Simulation summary

sodium copper bromide (Na₂CuBr₃) [P-3m1, No. 164]
functional: DFT (PBEsol)
mean electron effective mass: 0.27 m_e

ruthenium niobium oxide (RuNbO₄) [Cmmm, No. 65], shear strain of +2.25% between the [100] and [001] directions
functional: MACE-MPA-0 (machine-learned potential)
energy relative to the unstrained cell: 1.330 meV/atom
shear stress: 1.629 GPa

Na5AuSb2 [R-3m]
functional: MACE-MPA-0 (machine-learned potential)
volume: 27.6 Å³/atom

Pb2FeNbO6 [P4/mmm], +1.6% uniaxial strain along [001]
functional: DFT-LDA
net magnetic moment: 0.35 μB/atom

marcasite-type RuSb₂
functional: SCAN
volume: 21.1 Å³/atom
experimental value: volume = 21.05 Å³/atom (diffraction)

NiPt5GeSi5 [Pm]
functional: AM05
remark: doubtful: it includes the strain energy of another functional's geometry
formation energy: -0.60 eV/atom

GaGe₂SbTe₅ [P3m1, No. 156], (0001) biaxial strain, ε = +0.75%
functional: DFT (PBE)
remark: doubtful
density of states within about 0.2 eV of the Fermi level: 0.258 states/eV per atom

Pd-Au-Sn compound PdAuSn₈ [C222, No. 21]
functional: DFT (PBEsol)
remark: without LO-TO splitting
highest zone-center phonon frequency: 151 cm-1

cobalt nickel silicide (CoNi₂Si₆) [Immm, No. 71], (001) biaxial strain, ε = +1.5%
functional: DFT (PBEsol)
lattice constant a: 3.840 Å
lattice constant b: 5.412 Å
lattice constant c: 11.23 Å
density: 4.906 g/cm³
mean distance to the nearest neighbour: 2.311 Å
shortest distance from Ni to its first shell of neighbours: 2.324 Å

hafnium zirconium oxide (HfZrO₄) [Pc, No. 7], uniaxial strain ∥ [001]: +1%
functional: DFT-LDA
mean electron effective mass: 1.79 m_e

potassium lanthanum hafnium oxide (KLaHf₂O₆) [Fm-3m, No. 225]
functional: DFT (r2SCAN)
remark: doubtful: it includes the strain energy of another functional's geometry
formation energy: -3.45 eV/atom

monoclinic Cr₃Se₄ [C2/m, No. 12], uniaxial strain ∥ [010]: +0.8%
functional: DFT (PBE)
net magnetic moment: 1.43 μB/atom